DFT results

* SnSrB2O6 [R-3], temperature: 300: Boltzmann equation in PET-MAD, on a structure that the potential relaxed and DFT didn't share of the lattice thermal conductivity that is tunnelling between modes at 300 K by the Boltzmann equation in a learned potential 5 %, share of the heat-carrying phonons' scattering that is by four-phonon collisions at 300 K by the Boltzmann equation in a learned potential 9 %, free path beyond which half of the heat is carried at 300 K by the Boltzmann equation in a learned potential 33.6 nm
* beryllium titanate (BeTiO3) [Amm2]: HSE06 theoretical least direct gap 4.29 eV
* HfInBr3F2 [Cm]: derived from G0W0@r2SCAN theoretical band gap by G0W0 4.66 eV
* KBrF4 [I4/mcm]: r2SCAN, of the electrons alone, at long wavelengths birefringence 0.095, refractive index 1.518
* thallium(I) chloride (TlCl) [Cmcm]: r2SCAN+rVV10 change of the mean refractive index with pressure 52.56 10⁻³ per GPa, largest stress-optic coefficient 43.64 per TPa, largest acousto-optic figure of merit for longitudinal sound 190.1 10⁻¹⁵ s³/kg, largest Brillouin figure n⁷p²/ρv 1901.7 10⁻⁹ m² s/kg
* Os2NdB2 [Fddd]: the Hubbard-I limit (on PBEsol, with multiplets scaled to measurement) f ion's valence in the Hubbard-I limit 3, energy to bring an electron from the filled bands into the f shell, in the Hubbard-I limit 2.9 eV
* NbAgK2O4 [Amm2]: HSE06 theoretical band gap 3.31 eV
* MnCo2O6 [C2/m]: r2SCAN volume 9.2 Å³ per atom
* Li2MgIn2 [P4/mbm]: r2SCAN width of the hyperbolic range of photon energy 0.00 eV, chroma C* 1, lightness L* 90, redness a* 0.00, yellowness b* 0.00, least plasma energy over polarisations 5.12 eV
* hexagonal lanthanum oxysulfide [P-3m1]: an independent-particle absorption spectrum (r2SCAN, shifted to G0W0's gap) spread of the onset of absorption between polarisations 0.07 eV, theoretical height of the onset of absorption above the band gap 0.89 eV
* C3N4 [P-6m2]: HSE06 theoretical band gap 2.85 eV
* Be2CuRh [Fm-3m]: anisotropic Eliashberg theory in r2SCAN superconducting temperature by anisotropic Eliashberg theory in r2SCAN 0.0 K
* titanium orthosilicate (TiSiO4) [Cmmm], temperature: 300, grain: 20: r2SCAN lattice thermal conductivity in its best direction at 300 K by the Boltzmann equation in r2SCAN 36.40 W/(m K), mean lattice thermal conductivity with one isotope of each element at 300 K by the Boltzmann equation in r2SCAN 25.34 W/(m K), share of the heat-carrying phonons' scattering that is by four-phonon collisions at 300 K by the Boltzmann equation in r2SCAN 6 %, free path beyond which half of the heat is carried at 300 K by the Boltzmann equation in r2SCAN 30.3 nm
* HgMgLi [P63/mmc]: r2SCAN density 6.83 g/cm³, energy above competing phases 6 meV/atom, cohesive energy 1.56 eV/atom, states at Fermi level 0.30 per eV per atom
* CaOHF [Pnma]: r2SCAN volume 12.7 Å³ per atom
* Ga3Zr5 [P63/mcm]: r2SCAN net moment 0.15 μB per atom